compound  symmetry  case  measured  theory  result
monoclinic Sb₄S₂SeTe₃  Cm  sheet, 1L nanosheet  -  HSE06+D3(BJ)  calculated lowest direct band-gap energy E_dir 1.439 eV
LaNbO4  I41/a  (101) surface, 9.7 Å film  LaNbO4 (C2/c): optical gap 4.35 eV (from a fit that allows for excitons, at an unstated temperature, by diffuse reflectance, on a powder)  HSE  calculated lowest direct band-gap energy E_dir 5.415 eV
RaSr2F6  I4/mmm  (100) surface, 6.3 Å film  -  HSE12  calculated lowest direct band-gap energy E_dir 7.277 eV
Sn2WMo2S10  Cm  sheet, 1 layer  -  r2SCAN+D3(BJ)  calculated lowest direct band-gap energy E_dir 0.565 eV
rhombohedral In₅N₃As₂  R3̄m  (112̄0) face, 3.5-Å-thick slab  -  HSE  calculated lowest direct band-gap energy E_dir 1.180 eV
monoclinic Sc₂GaAlN₄  C2/m  -  -  GGA-PBEsol  calculated lowest direct band-gap energy E_dir 1.595 eV
monoclinic Bi₃InSb₂Te₉  Cm  sheet, 1L nanosheet  -  HSE06+D3(BJ)  calculated lowest direct band-gap energy E_dir 1.140 eV; hole effective mass (harmonic mean over directions) 0.461 m_0
monoclinic InAl₃Sb₄  Cm  (010) face, 11.1-Å-thick slab  -  HSE  calculated lowest direct band-gap energy E_dir 1.478 eV
HgZn4Te5  I-4m2  (100) surface, 4.4 Å film  -  HSE  calculated lowest direct band-gap energy E_dir 2.539 eV
tetragonal GaAl₂N₃  I4̄m2  (100) face, 4.7-Å-thick slab  GaAl2N3 (alloy, P63mc): band gap 4.87 eV (film, optical transmittance and reflectance)  HISS  calculated lowest direct band-gap energy E_dir 3.547 eV
monoclinic GaBNP  C2/m  sheet, 3 layers thick  -  HSE06+D3  calculated lowest direct band-gap energy E_dir 3.015 eV
orthorhombic Ca₂CdSb₂  Pnma  (010) face, 6.9-Å-thick slab  -  GGA-PBEsol  calculated lowest direct band-gap energy E_dir 0.294 eV
Cd5S2Se3  C2  (100) surface, 14.2 Å film  -  HSE  calculated lowest direct band-gap energy E_dir 1.684 eV
CdHgZn3Se5  Imm2  -  -  HSE03  calculated lowest direct band-gap energy E_dir 1.354 eV
monoclinic lithium metaplumbate  C2/c  (010) face, 4.6-Å-thick slab  -  HSE  calculated lowest direct band-gap energy E_dir 2.820 eV
cubic LiScAuAl  F4̄3m  -  -  TASK  calculated lowest direct band-gap energy E_dir 1.474 eV